compound  symmetry  functional  bulk modulus [GPa]  experiment
B20 CoSi  P213  rev-vdW-DF2  222  bulk modulus 207 GPa
hexagonal cadmium sulfide  -  vdW-DF2  46  bulk modulus 62.7 GPa (wurtzite)
brucite magnesium hydroxide  P-3m1  rev-vdW-DF2  51  bulk modulus 42 GPa (brucite)
potassium magnesium carbonate  R-3m  MS2, Reuss's bound, as under hydrostatic pressure  51  bulk modulus 57 GPa (single crystal, synchrotron single-crystal XRD in a diamond-anvil cell)
huntite-type gadolinium iron borate  -  DFT (LDA)  181  -
Ti2GeC MAX phase  P6_3/mmc  PET-OMat, Reuss's bound at 300 K, on a structure that the potential relaxed and DFT didn't  144  bulk modulus 211 GPa (MAX phase)
hcp magnesium  -  MS2  39  bulk modulus 35.4 GPa (hcp, polycrystal)
B2 nickel monoaluminide  Pm-3m  DFT-HSE06  172  bulk modulus 158 GPa
calcite-type iron carbonate  -  PBE0, Reuss's bound, as under hydrostatic pressure  114  bulk modulus 117 GPa (calcite structure, powder, 300 K, high-pressure XRD)
dimorphite (tetraarsenic trisulfide)  Pnma  optB88-vdW  11  bulk modulus 17 GPa (dimorphite, static compression)
spinel ZnCr2S4  Fd-3m  r2SCAN, Reuss's bound at 300 K  93  bulk modulus 96 GPa (300 K, synchrotron powder XRD in a diamond anvil cell with helium)
fayalite (iron orthosilicate)  -  r2SCAN+D4  144  bulk modulus 137.9 GPa (fayalite)